| formula | space group | system | functional | remark | result | measured |
|---|---|---|---|---|---|---|
| CdI2 (cadmium iodide) | - | mercury substitutional on cadmium (HgCd) in a sheet, 1 in every 16 substituted | r2SCAN | - | E_vac − E_CBM 4.4 eV | - |
| V11Ir | C2/m | neutral vacant vanadium site (Va_{V}) (site 4 of 5), 24-atom supercell, V-rich conditions | HSE06 | doubtful: it includes the strain energy of another functional's geometry | E_form 3.6 eV | - |
| SrMgPdAg | R3m | - | PBEsol | - | D(E) averaged from about 0.2 eV below to about 0.2 eV above E_F 0.389 states/eV per atom; ⟨v_F⟩ 7.178 10⁵ m/s; modulus of rigidity (Hill average) 23.34 GPa; polycrystalline Young's modulus (Hill) 59.46 GPa; elastic stiffness c11 93.22 GPa; elastic stiffness c12 37.62 GPa | - |
| GaAl4N2P3 | I-4m2 | - | MACE-MPA-0+D3(BJ) (machine-learned potential) | - | elastic stiffness c44 69.73 GPa; ν_H 0.342; empirical Vickers hardness estimate 6.109 GPa; aggregate compressional wave velocity V_P 7.236 km s⁻¹; polycrystalline shear wave velocity 3.545 km s⁻¹; Debye temperature from elastic wave velocities 476.4 K | - |
| AgNCO | P21/m | selenium substitutional on oxygen (SeO), 1 in every 8 substituted | HSE06+D3(BJ) | - | computed largest energy gap near the Fermi level 3.855 eV; computed energy separation between the highest filled and lowest empty states 3.855 eV | - |
| MnPdO4 | P21/c | neutral vacant palladium site (VPd), vs. pure elements, 36 atoms/cell | PBEsol | doubtful: it relaxed to a cell whose proportions differ from the given one's by over 8% | E_form 3.4 eV | - |
| MgCdHg3S5(11-20) | R3m | t_film = 6.2 Å | HSEsol | - | E_vac − E_CBM 4.1 eV | - |
| In2Al2AsSb3(010) | P1 | t_film = 11.0 Å | PBEsol | - | specific surface energy 0.5 J/m^2 | - |
| TaVMo6 | P4/mmm | - | r2SCAN | - | D(E) averaged from about 0.4 eV below to about 0.4 eV above E_F 0.496 states/eV per atom | - |
| Ta4WMo | P4/mmm | - | PBEsol+DMFT | - | maximum PM-phase persistent d-shell moment 0.091 Bohr magnetons; largest unscreened (instantaneous) d-shell local moment 1.711 Bohr magnetons; effective mass enhancement 1.020 | - |
| Ir3Ga2Al | P4/mmm | - | PBEsol | without LO-TO splitting | highest optical phonon frequency at Γ 378 cm⁻¹ | - |
| NiMoF6 | R-3 | - | LDA | - | maximum local spin moment 0.000 Bohr magnetons | - |
| Cd3ZnS3Te | R3m | - | HSE06 | - | computed band gap E_g 1.8 eV | - |
| CaCu12 | C2/m | neutral Cu vacancy (site 2 of 3), 26-atom cell, Ca-rich | PBEsol | - | E_form 0.9 eV | - |
| RuAsS | P21 | - | WC | doubtful: it includes the strain energy of another functional's geometry | E_form -0.6 eV/atom | - |
| ScInAlN3 | P2/m | tin substitutional on aluminum (SnAl), 1 in every 4 substituted | PBEsol | - | substitution energy E_sub 3.4 eV | - |
| Hf2TiIrO8 | Cmm2 | - | SevenNet-0 (machine-learned potential) | - | B_0 211 GPa | - |
| As2Te2S | C2/m | - | MGGAC | - | m_h* (harmonic average over directions) 0.151 m₀ | - |
| IrCo3Te8 | C2/m | - | r2SCAN | - | D(E) averaged from about 0.4 eV below to about 0.4 eV above E_F 0.519 states/eV per atom | - |
| In2Ga2As3Sb | Pmm2 | neutral antimony-on-gallium antisite (SbGa) (next to 2 As and 2 Sb), 32-atom supercell | rVV10 | doubtful | net spin magnetic moment per cell 0.498 Bohr magnetons; maximum local spin moment 0.066 Bohr magnetons | - |
| Nb4Mo3Cr(110) | P4/mmm | t_film = 11.2 Å | r2SCAN | - | electron work function 4.5 eV | - |
| Ta3Te4 | P63/m | - | r2SCAN | - | cell volume per atom 26 Å3/atom | - |
| GaAlSeS | P-3m1 | neutral vacant sulfur site (VS), vs. pure elements, 32 atoms/cell | PBEsol+D3(BJ) | doubtful: it includes the strain energy of another functional's geometry | E_form 3.2 eV | - |
| CaMgPO4F | C2/c | neutral vacant phosphorus site (VP), vs. pure elements, 48 atoms/cell | HSE06 | doubtful: it includes the strain energy of another functional's geometry | E_form 13.8 eV | - |
| MgTiIrRh | F-43m | platinum substitutional on rhodium (PtRh), 1 in every 8 substituted | rev-vdW-DF2 | - | D(E) averaged from about 0.4 eV below to about 0.4 eV above E_F 0.424 states/eV per atom | - |
| In2GaTe2Se(100) | I4mm | t_film = 8.4 Å | r2SCAN | - | D(E) averaged from about 0.2 eV below to about 0.2 eV above E_F 0.349 states/eV per atom | - |
| LiHg11Se6Te6 | Cm | dopants on nearby sites | MACE-MPA-0+D3(BJ) (machine-learned potential) | - | E_int of the pair (< 0 for attraction) 0.468 eV | - |
| BiSeBr | P63mc | - | rev-vdW-DF2 | - | computed minimum direct band gap 1.248 eV | BiSeBr (Pnma): smallest direct gap = 1.54 eV (film, room-temperature photoluminescence peak) |
| W2Se3Te | P2/m | atomically thin sheet, number of layers: 2 | r2SCAN+D3(BJ)-ATM | - | E_vac − E_CBM 3.4 eV | - |
| V2WFe | Fm-3m | neutral W vacancy, 32-atom cell, from the pure elements | MACE-MPA-0 (machine-learned potential) | - | E_form 1.9 eV | - |
| MgLa2Ni4Ge3 | P-4m2 | neutral vacant lanthanum site (VLa), vs. pure elements, 30 atoms/cell | BEEF-vdW | doubtful: it includes the strain energy of another functional's geometry | E_form 3.8 eV | - |
| Heusler TiCo2Sn | Fm-3m | (110) surface, 6.4 Å film | PBEsol | - | specific surface energy 1.8 J/m^2 | - |